Simulation summary

| formula | symmetry | system | lab value | method | remark | maximum spin magnetic moment on a single atom [Bohr magnetons] |
|---|---|---|---|---|---|---|
| BaCaCuBiO5 | P4mm, No. 99 | - | - | SCAN+rVV10 | - | 0.008 |
| CsVSSe2 | P-1 | (010) surface, 6.6 Å film | - | r2SCAN+rVV10 | - | 0.009 |
| Ba2PrSbO6 | R-3, No. 148 | - | - | PBEsol | - | 1.764 |
| CaVO3 | - | (100) film, about 8 Å thick, with sulfur in place of the outermost oxygen | - | HSE06 | - | 1.338 |
| orthorhombic CuGeO3 | Pmma, No. 51 | - | - | rVV10 | not the ground state | 0.646 |
| CuMn2InSe4 | I-42m | - | - | optPBE-vdW | - | 3.977 |
| AmI2 | P21/c, No. 14 | (001) surface, 15.2 Å thick film | - | PBEsol+U | - | 6.705 |
| InNiF6 | R-3, No. 148 | (10-10) surface, 5.8 Å thick film | - | PBEsol | - | 1.885 |
| Ba6Ni5O15 | R32, No. 155 | - | - | LAK | - | 1.657 |
| CuTiO3 | P-1, No. 2 | - | - | r2SCAN+D3(BJ) | - | 0.662 |
| CoC4N2H8O4 | C2/m, No. 12 | sheet, 1L nanosheet | - | SOGGA | - | 2.570 |
| SnGeSi6 | Pmm2, No. 25 | neutral tin monovacancy, 32 atoms per supercell | - | optB86b-vdW | - | 0.000 |
| CrAuSe4 | P2/m | - | - | r2SCAN | - | 2.992 |
| trirutile NiTa2O6 | - | chromium substituting for nickel, 1/4 substitution | - | PBEsol | doubtful | 2.494 |
| Fe2N | P-31m, No. 162 | - | Fe2N (Pbcn): ordered moment = 0.06 μB (for Fe, average moment per Fe) | HSE03 | - | 3.079 |
| CsNiI3 | P63/mmc | - | - | MS-PBEl | not the ground state | 1.437 |
| defect antifluorite Li6CoO4 | - | - | - | TASK | - | 2.605 |
| trirutile-type MgBi2O6 | - | chromium substituting for bismuth, 1/8 substitution | - | r2SCAN | doubtful | 0.897 |
| EuTiO3Cl | - | (100) film, roughly 9 angstroms thick | - | r2SCAN | - | 6.045 |
| Sr3ScCrO6 | R-3c, No. 167 | - | - | r2SCAN | not the ground state | 2.500 |
| tetragonal PbO | - | ruthenium substituting for lead, 1/16 substitution | - | HISS | doubtful: differences from other cells or methods may come from unequal k-meshes, smearings or other settings | 1.416 |
| FeAlF6 | R-3 | - | - | mBEEF | - | 4.331 |
| Tl2ReCl6 | Fm-3m, No. 225 | (111) surface, 5.6 Å thick film | - | r2SCAN | not the ground state | 2.042 |
| Rb2MnI6 | Fm-3m | (111) surface, 12.8 Å film | - | r2SCAN | - | 3.650 |
| VPt3SSe7 | Pm, No. 6 | - | - | HSE06+D3(BJ) | - | 1.791 |
| Fe2Nb2O7 | C2/m | (010) surface, 8.1 Å film | - | r2SCAN+rVV10 | - | 3.473 |
| CrPO5 | P4/n, No. 85 | sheet, 2 ML | - | rVV10 | - | 0.789 |
| Gd2Si2O7 | P21/c, No. 14 | - | - | r2SCAN | - | 6.921 |
| FeTeO3F | P21/c | (001) surface, 12.3 Å film | - | HSE12s | not the ground state | 4.205 |
| HfVBr6 | P-31m, No. 162 | - | - | vdW-DF-C09 | doubtful: the moment doesn't fit the electron count, so bands are partly filled on this k-mesh | 2.493 |
| RbH4VO2F4 | C2/c | - | - | PBEsol | - | 1.585 |
| Cu3Nb2O8 | P-1, No. 2 | indium substituting for copper (site 1 of 2), 1/6 substitution | - | r2SCAN | not the ground state | 0.669 |